Calculated properties

We ran DFT-PBEsol on N at the O position (N_O) (next to 2 Ge and 1 Sn) in ordered Ge0.5Sn0.5O2 [Cmmm, no. 65] (1 out of 16) (remark: doubtful) and found that its maximum atom-resolved spin moment is 0.586 μ_B. We ran DFT-PBE on Ca1 Mg2 O8 Sr1 [P-1, no. 2] and found that its electron band mass is 1.72 m0. When Ag7 Au2 In1 Sn2 [Amm2, no. 38] is calculated with PET-MAD-S 1.6 (machine-learned potential), the transverse sound velocity v_t of the polycrystalline aggregate is 1.188 km s⁻¹ and the Debye temperature derived from elastic moduli is 149.3 K. We ran DFT-PBE on Au3 Cu1 Sn4(100) surface [C2/m, no. 12] (thickness t = 16.5 Å) and found that its N(E) within ~0.2 eV of E_F is 0.465 states/eV per atom. When Al2 Rh1 Ru1(110) surface [P4/mmm, no. 123] (thickness t = 10.5 Å) is calculated with DFT-PBEsol, the N(E) within ~0.2 eV of E_F is 0.600 states/eV per atom. We ran Stillinger-Weber (force field) on Cd2 Se1 Te3 Zn2 [Fmm2, no. 42] and found that its transverse sound velocity v_t of the polycrystalline aggregate is 2.014 km s⁻¹ and its Debye temperature derived from elastic moduli is 217.2 K. We ran PBE+rVV10L on Cd4 Mg1 Te8 Zn3 [I-4m2, no. 119] and found that its electron band mass is 0.08 m0. We ran GW (G0W0 from PBE) on TiSiN2O [Cc] and found that its calculated E_gap is 4.34 eV. We ran DFT (LDA) on a sheet of Mo1 Se1 Te1 [P63mc, no. 186] (1-layer) (remark: doubtful) and found that its CBM depth below vacuum is 4.41 eV. When the (11-20) surface of La3ScGe3 [P-6m2] (9.4 Å film) is calculated with DFT-PBE, the specific surface energy is 0.94 J m-2. When B1 CaTe(110) surface (thickness t = 15.6 Å) is calculated with PET-MAD-S 1.6 (machine-learned potential), the specific surface energy is 0.70 J m-2. When C1 Hf1 Mo1 N1 [P3m1, no. 156] is calculated with SevenNet-l3i5 (machine-learned potential), the compression modulus is 292 GPa. When a sheet of Pt3Se4Te2 [P3m1] (2 layers) is calculated with vdW-DF-cx, the cleavage energy E_cl is 0.60 J m-2. We ran AM05+U on Bi1 Cr1 O3 [R32, no. 155] and found that its maximum atom-resolved spin moment is 2.964 μ_B. As measured, Bi1 Cr1 O3 (monoclinic distorted perovskite, C2/c) has an ordered moment of 2.55 μB (powder, for Cr, neutron diffraction). We ran WC on Cd3 Hg1 S6 Zn2 [Cm, no. 8] and found that its calculated maximum gap around the Fermi energy is 1.024 eV and its calculated HOMO-LUMO energy gap ΔE_HL is 1.024 eV. We ran DFT-PBEsol on Hf2ZrCN2 [P-3m1] and found that its N(E) within ~0.2 eV of E_F is 0.271 states/eV per atom. We ran DFT (r2SCAN) on a neutral Cs vacancy (V_Cs) in perovskite CsCdF3 (40-atom supercell, elemental reference states) (remark: doubtful: it includes the strain energy of another functional's geometry) and found that its formation energy is 6.75 eV. When a sheet of MoReS2Se2 [P21/m] (2 layers) is calculated with DFT (LDA), the work function is 4.51 eV. When In at the Ge position (In_Ge) in Ge1 Si1 W1 [I4mm, no. 107] (1 out of 9) is calculated with DFT (r2SCAN) (remark: doubtful: it includes the strain energy of another functional's geometry), the ΔE_sub is 1.26 eV. We ran DFT-PBE on the (110) surface of MgHg2 [I4/mmm] (11.1 Å film) and found that its average nearest-neighbour interatomic distance is 2.976 angstrom, its film thickness (nucleus to nucleus) is 8.732 angstrom and its shortest interatomic distance is 2.968 angstrom. When neutral interstitial O (O_i) in Nb1 O8 V3 [Cmmm, no. 65] (24-atom host supercell) is calculated with r2SCAN+rVV10, the N(E) within ~0.4 eV of E_F is 0.197 states/eV per atom, the near-E_F spin polarization is 95.84 %, the total magnetic moment per cell is 6 μ_B and the maximum atom-resolved spin moment is 1.255 μ_B. We ran hybrid DFT (HSE06) on a neutral N vacancy (V_N) in B1 N1 [Fmm2, no. 42] (24-atom host supercell) (remark: doubtful: the moment doesn't fit the electron count, so bands are partly filled on this k-mesh) and found that its calculated maximum gap around the Fermi energy is 3.026 eV, its calculated HOMO-LUMO energy gap ΔE_HL is 0.000 eV, its total magnetic moment per cell is 0.750 μ_B and its maximum atom-resolved spin moment is 0.075 μ_B. As measured, undoped B1 N1 (hexagonal, P63/mmc) has a band gap of 5.9 eV (direct). We ran rSCAN on Te1 Zn1(110) surface [F-43m, no. 216] (thickness t = 13.1 Å) and found that its CBM depth below vacuum is 3.52 eV. Experimentally, Te1 Zn1 (F-43m) has an electron affinity of 3.5 eV (300 K). When a sheet of 3R-MoS2 (4-layer slab) is calculated with r2SCAN+rVV10 (remark: doubtful), the electron band mass is 0.72 m0. When ordered Ga0.5Al0.5Bi(11-20) surface [P3m1, no. 156] (thickness t = 11.2 Å) is calculated with PBE+D3, the CBM depth below vacuum is 3.85 eV. We ran DFT (r2SCAN) on a (100) film of As1 P1 Ta1 (~12 Å thick, indexed on the ordered crystal's axes, outermost As replaced by Si) (remark: doubtful: the average over energy may be far from the value at the Fermi level itself, and can even change the other way) and found that its N(E) within ~0.2 eV of E_F is 0.318 states/eV per atom. When a sheet of 3R-MoSe2 (2-layer slab) is calculated with MACE-MPA-0+D3(BJ) (machine-learned potential), the cleavage energy E_cl is 0.51 J m-2. We ran DFT-PBEsol on Sn3PtSe2S6 [R-3m] and found that its density ρ is 5.322 g/cm3, its average nearest-neighbour interatomic distance is 2.486 angstrom, its lattice constant a is 7.462 angstrom, its lattice parameter c is 17.50 angstrom, its average distance from S to its 3 nearest neighbors is 2.511 angstrom and its average distance from Se to its 3 nearest neighbors is 2.706 angstrom. We ran rSCAN on In2AlPAs2 [Cm] (remark: doubtful: it includes the strain energy of another functional's geometry) and found that its formation energy from the elements is -0.47 eV atom⁻¹. We ran PET-OMat-S (machine-learned potential) on Br6 Cs2 Li1 Sb1 [Amm2, no. 38] and found that its atomic volume is 39.0 A^3/atom. We ran PBE+rVV10L on Al1 Cu1(10-10) surface [R-3m, no. 166] (thickness t = 5.6 Å) and found that its work function is 4.44 eV. When C2 Nb1 Ti1(10-10) surface [R-3m, no. 166] (thickness t = 4.5 Å) is calculated with PET-OMAD-S (machine-learned potential), the specific surface energy is 4.11 J m-2.